DFT results

- rhombohedral Ge2SiN4 (R3m): DFT (PBE) length of lattice vector a 5.756 angstrom, lattice parameter c 14.09 angstrom, crystal density 5.654 g/cm^3, mean nearest-neighbour (NN) spacing 1.881 angstrom, minimum first-shell coordination distance d_min of Si 1.802 angstrom, maximum distance from Si to its first-shell neighbors 1.955 angstrom
- monoclinic Cu2InAlO4 (P2/m), -1.6% biaxial strain parallel to (001): DFT (PBE) maximum distance from O to its first-shell neighbors 2.188 angstrom, strain along the (001) plane normal 0.757 %
- orthorhombic TaSiC2 (Pmm2): DFT (PBEsol) crystal density 8.463 g/cm^3, mean nearest-neighbour (NN) spacing 1.814 angstrom, length of lattice vector a 2.582 angstrom, cell length b 2.873 angstrom, lattice parameter c 6.163 angstrom, ⟨d⟩ from the Ta site to its 2 NNs 2.297 angstrom
- Pt2Au (P-3m1): DFT (PBEsol) density of electronic states g(E) within roughly 0.2 eV on either side of the Fermi level 1.171 states/eV per atom, average v_F 4.177 10⁵ m/s
- InS (indium monosulfide), 2D form, fixed InSe cell: DFT (PBEsol) lowest ω_opt(Γ) (< 0 if imaginary) 42.43 cm-1
- α-molybdenum monoboride, uniaxially strained by +2% along [100]: DFT (PBEsol) average volume per atom 10.3 Å³/atom; vs experiment: unstrained MoB (I41/amd): volume 10.23 Å³/atom (diffraction)
- orthorhombic NbMnSi2 (Pmn2_1): DFT (r2SCAN) magnetic moment per atom 0.45 μ_B/atom
- brannerite-type CdV2O6 (C2/m), +1% biaxial strain in the (010) plane: PET-OMat-S (machine-learned potential) average volume per atom 12.6 Å³/atom; vs experiment: unstrained CdV2O6 (C2/m): volume 12.01 Å³/atom (diffraction)
- orthorhombic Pt2GeSi (Pmc2_1), -1.5% biaxial strain parallel to (001): DFT (PBE) average volume per atom 15.9 Å³/atom
- rhombohedral InGaO3 (R3c): PBEsol+D3 theoretical electronic band gap 1.63 eV; vs experiment: InGaO3 (β-Ga2O3 type, C2/m): band gap 3.3 eV (approximate)
- CoBr2 (cobalt(II) bromide), 2D form, uniaxial strain ε_xx = +0.8%, x ∥ shortest lattice vector: revPBE electron affinity 5.49 eV
- tetragonal LaMnGa2 (P4/mmm), +2.4% biaxial strain parallel to (001): DFT-LDA density of electronic states g(E) within roughly 0.2 eV on either side of the Fermi level 0.925 states/eV per atom, spin polarization around the Fermi energy -32.80 %, maximum local spin moment 3.010 Bohr magnetons
- rhombohedral Ti4S7Se (R3m): PET-OMAD-S (machine-learned potential) lowest ω_opt(Γ) (< 0 if imaginary) 96.42 cm-1
- cubic Ac2ZnSn (Fm-3m), biaxially strained by +1% in the (001) plane, cell otherwise fixed: DFT (PBEsol) (remark: without LO-TO splitting) top zone-centre optical mode 110 cm-1
- ScAl3N4 (Pm-3m): DFT (r2SCAN) enthalpy of formation -1.45 eV/atom
- monoclinic Cr3CoAg3O8 (C2/m): DFT (r2SCAN) theoretical k-mesh bandgap (can be wider than the actual bandgap, values under 0.1 eV given as 0) 0.00 eV
- trigonal Ga2NP (P3m1), at 5 gigapascals: PBE+D3(BJ) average volume per atom 15.2 Å³/atom
- cubic potassium manganese fluoride: hybrid DFT (HSE06) maximum local spin moment 4.624 Bohr magnetons; vs experiment: ordered moment 5 μB (perovskite, for Mn)
- InGaSe2, 2D form, in-plane uniaxial ε = +0.8%, ⊥ shortest lattice translation: DFT-LDA (remark: doubtful) ionisation energy 6.05 eV
- cubic MgCuSn (F-43m): DFT (PBE) average volume per atom 20.3 Å³/atom; vs experiment: volume 20.09 Å³/atom (diffraction)
- monoclinic Zn4S3Te (Cm): PET-MAD-S 1.6 (machine-learned potential) average volume per atom 21.7 Å³/atom
- MnFePt3Ni3 (P-4m2): DFT (PBE) average volume per atom 13.3 Å³/atom
- trigonal Mo2S3Se (P3m1), uniaxially strained by +3% along [1-100]: GFN1-xTB (tight binding) (remark: doubtful: it relaxed to a cell whose proportions differ from the given one's by over 8%) total energy per atom referenced to zero strain 6.304 meV atom⁻¹, uniaxial stress (+ tensile, − compressive) 3.552 GPa
- rhombohedral InGa (R-3m): SevenNet-0 (machine-learned potential) average volume per atom 24.0 Å³/atom